Calculated properties

PET-MAD-S 1.6+D3(BJ) (machine-learned potential) run on tetragonal Ti2PbSrO6 (I-42m, no. 121) finished: cell volume per atom = 11.9 Å³ per atom
DFT (PBEsol) run on CdZnSn2O6 (R3) finished: cell volume per atom = 12.1 Å³ per atom
r²SCAN+rVV10 run on W3MoS8 (P-6m2) finished: a = 3.171 Å, unit cell dimension c = 24.96 Å, volumetric mass density = 6.908 g/cm^3, average nearest-neighbor distance = 2.406 Å
DFT (PBEsol) run on rutile HfO2, uniaxially strained by -3% along [100] finished: cell volume per atom = 12.2 Å³ per atom; vs lab value: unstrained HfO2 (P21/c): volume = 11.53 Å³/atom (diffraction)
r²SCAN+rVV10 run on Sr2MnFeO6 (P4/mmm) finished: magnetization M = 0.70 μB per atom
PBE+D3(BJ) run on orthorhombic AlB3N4 (Imm2, no. 44), at 2 GPa finished: a = 2.634 Å, lattice parameter b = 12.07 Å, unit cell dimension c = 4.703 Å, volumetric mass density = 2.565 g/cm^3, average nearest-neighbor distance = 1.497 Å, minimum first-shell distance around B = 1.364 Å
r2SCAN meta-GGA run on rock-salt LaN (Fm-3m) finished: volumetric mass density = 6.823 g/cm^3, average nearest-neighbor distance = 2.650 Å, a = 5.300 Å, mean distance d_avg of the 6 nearest atoms from the La site = 2.650 Å; vs lab value: density = 6.9 g/cm³ (X-ray density), a = 5.293 Å (rocksalt (NaCl))
DFT (PBEsol) run on trigonal ordered CdS0.5Se0.5 (P3m1, no. 156), P3m1 chemical order, 38% hetero-pairs finished: E_form = -0.58 eV atom⁻¹
r2SCAN meta-GGA run on monoclinic Mo2W2SeTe7 (Pm, no. 6) (remark: doubtful: it includes the strain energy of another functional's geometry) finished: E_form = -0.23 eV atom⁻¹
SevenNet-0 (machine-learned potential) run on cubic PbMg2 (Fm-3m, no. 225) finished: cell volume per atom = 27.7 Å³ per atom; vs lab value: volume = 26.62 Å³/atom (diffraction)
PBE+D3(BJ) run on InSb, uniaxially strained by +2% along [001] finished: E(ε) − E(0) = 1.518 meV atom⁻¹, stress along the uniaxial loading direction (positive for tension) = 0.731 GPa
DFT-LDA run on Ga2SSeTe, 2D form, lattice fixed to that of Sb2SSeTe (remark: doubtful) finished: electron work function = 6.09 eV
r2SCAN meta-GGA run on rhombohedral FeRuBi2O6 (R3, no. 146), (0001) plane strained biaxially by -1% finished: computed E_gap = 0.00 eV
DFT (PBE) run on L10 PdFe finished: cell volume per atom = 13.8 Å³ per atom
LAK run on rhombohedral TiCr3Si4 (R3, no. 146) (remark: doubtful: it includes the strain energy of another functional's geometry) finished: E_form = -0.01 eV atom⁻¹
DFT (PBE) run on rhombohedral GaInO3 (R3c, no. 161) finished: computed minimum vertical band gap = 1.556 eV; vs lab value: GaInO3 (β-Ga2O3 type, C2/m): band gap = 3.3 eV (approximate)
vdW-DF-C09 run on monoclinic Cd5Ge3O8 (Cm, no. 8) (remark: doubtful: it includes the strain energy of another functional's geometry) finished: E_form = -1.01 eV atom⁻¹
DFT (PBEsol) run on cubic TaGe (F-43m, no. 216) finished: DOS within ~0.2 eV of EF = 0.798 states/eV per atom, mean Fermi speed = 3.967 10⁵ m/s, C11 = 99.39 GPa, C12 = 89.55 GPa, C44 = -15.94 GPa
DFT (PBE) run on orthorhombic ordered Ge0.5Si0.5O2 (C222_1, no. 20), lattice fixed to that of SnSiO4 finished: computed E_gap = 4.07 eV
rSCAN run on Sr2InVO6 (P4/mmm) finished: DOS within ~0.2 eV of EF = 0.076 states/eV per atom
r2SCAN meta-GGA run on monoclinic GaOs2P (P2_1, no. 4) finished: effective mass of electrons = 1.42 m0
MACE-MPA-0 (machine-learned potential) run on delta-MoN (P6_3mc, no. 186), [0001] axis strained by +3%, remaining dimensions unchanged (remark: doubtful) finished: E(ε) − E(0) = 21.80 meV atom⁻¹, stress along the uniaxial loading direction (positive for tension) = 22.74 GPa
DFT (PBE) run on AuSn8Sb (C222), +1.5% biaxial strain in the (001) plane finished: DOS within ~0.2 eV of EF = 0.491 states/eV per atom, E(ε) − E(0) = 2.395 meV atom⁻¹, mean in-plane stress σ∥ (positive = tensile) = 0.884 GPa
WC run on TiTaRu2 (P4/mmm) finished: DOS within ~0.2 eV of EF = 0.789 states/eV per atom, mean Fermi speed = 3.397 10⁵ m/s